## ordered Cd₀.₂₅Zn₀.₇₅Te [Cm, No. 8]
PBEsol results
average volume per atom: 29 Å^3/atom

## MoSSe, free-standing 2D crystal
PBE results
remark: without LO-TO splitting
highest Γ-point phonon frequency: 427 cm^-1

## MgHg₅Se₃Te₃ [P3m1, No. 156]
PBE+D3(BJ) results
average volume per atom: 32 Å^3/atom

## lead hafnium titanium oxide Pb₂HfTiO₆ [I4mm, No. 107], +2% biaxial strain parallel to (100)
RPBE results
conduction-band effective mass: 0.58 m_e

## Ag₂NiGeO₄ [Pmm2, No. 25]
PBEsol results
longest O bond length in the first coordination shell: 1.999 angstrom

## KYHf2O6 [P4/mmm]
PBE results
remark: doubtful
direction-averaged hole mass m_h (harmonic mean): 1.305 m_e

## HfTiSi2 [P21/m], +2% uniaxial strain along [010]
PET-OMat-S (machine-learned potential) results
elastic strain energy: 3.517 meV/atom
σ (uniaxial, tension positive): 3.348 GPa

## gallium aluminum antimonide Ga₂AlSb₃ [Imm2, No. 44], under uniaxial strain of +1% in the [100] direction
PBE results
longest Al bond length in the first coordination shell: 2.704 angstrom
mean transverse strain ε_trans: -0.232 %

## delafossite AuAlO₂ [R3̄m, No. 166], P = 3 GPa
PBE results
average volume per atom: 11 Å^3/atom

## LiInPtSn intermetallic [F4̄3m, No. 216]
WC results
average volume per atom: 18 Å^3/atom

## hexagonal barium titanate
PBEsol results
C33: 312.6 GPa
C44: 65.29 GPa
Poisson's ratio (Hill): 0.275
polycrystalline longitudinal sound velocity: 6.650 km/s
transverse elastic wave velocity in the polycrystal: 3.703 km/s
Debye temperature (elastic): 522.7 K
observed: BaTiO3 (P4mm): Poisson's ratio = 0.325 (298 K), longitudinal speed of sound = 5.65 km/s (293 K, sample density 5.5 g/cm3), transverse speed of sound = 3.16 km/s (298 K, poled ceramic, constant D)

## SnSi₂N₄ [Imma, No. 74]
PBEsol results
conduction-band effective mass: 0.38 m_e

## zirconium iridium silicide ZrIrSi₂ [Pmn2₁, No. 31], in the TiIrSi₂ lattice
PBE results
DOS within ~0.2 eV of E_F: 0.429 states/eV per atom

## calcium cadmium phosphide CaCd₂P₂ [P3̄m1, No. 164], P = 3 GPa
GW (G0W0 from PBE) results
calculated energy band gap: 1.6 eV
observed: CaCd2P2 (P-3m1) at ambient pressure: band gap = 1.58 eV (powder, photoluminescence)

## ordered Cd₀.₅Zn₀.₅S [P3m1, No. 156], +4.5% biaxial strain parallel to (112̄0)
LDA results
conduction-band effective mass: 0.13 m_e

## Ba3Sr2V4O15 [P-3m1]
PBE+U results
a-axis lattice constant: 5.597 angstrom
length of lattice vector c: 11.58 angstrom

## vanadium tungsten carbide VWC [Pmn2₁, No. 31], under uniaxial strain of -1.6% in the [100] direction
MACE-MPA-0 (machine-learned potential) results
average volume per atom: 12 Å^3/atom

## Ga5AlP3As3 [Pmm2], +2% uniaxial strain along [001], other dimensions held
PBEsol results
remark: doubtful
conduction-band effective mass: 0.07 m_e

## CdI2-type magnesium bromide [P3̄m1, No. 164]
PBE+D3(BJ) results
arithmetic mean of the Voigt and Reuss shear moduli: 11.36 GPa
polycrystalline Young's modulus (Hill): 28.60 GPa
C11: 61.01 GPa
C12: 16.54 GPa
C13: 6.55 GPa

## Ca₂ZnO₂Cl₂ [I4/mmm, No. 139], P = 5 GPa
PBEsol results
conduction-band effective mass: 0.70 m_e

## lead tin titanium oxide Pb₃SnTi₂O₉ [Cmmm, No. 65]
SevenNet-0+D3(BJ) (machine-learned potential) results
minimum optical phonon frequency ω_min at the Γ point (imaginary modes negative): -176.6 cm^-1

## bismuth titanium aluminum oxide Bi₂TiAlO₆ [P4/mmm, No. 123]
PBEsol results
DOS within ~0.2 eV of E_F: 0.316 states/eV per atom

## Be₁₂V intermetallic [I4/mmm, No. 139]
PBE results
DOS within ~0.4 eV of E_F: 0.220 states/eV per atom
spin polarization P close to the Fermi level: -1.22 %
maximum local spin moment: 0.427 μ_B

## BaPbPI [Pmm2]
r²SCAN results
average volume per atom: 48 Å^3/atom